Computed values

Tl2PtCl6 (Fm-3m, no. 225) | DFT-PBEsol | volume 25.3 Å³/atom [observed: volume = 25.79 Å³/atom (diffraction)]
vacancy-ordered double perovskite Rb2PdCl6 (Fm-3m, no. 225) | DFT (r2SCAN) | volume 27.3 Å³/atom [observed: volume = 27.69 Å³/atom (diffraction)]
B4P2BiSb (P-4m2, no. 115) | AM05 | volume 14.9 Å³/atom
BaSrBi2O2Te3 (Cm, no. 8) | hybrid DFT (HSE06) | volume 29.8 Å³/atom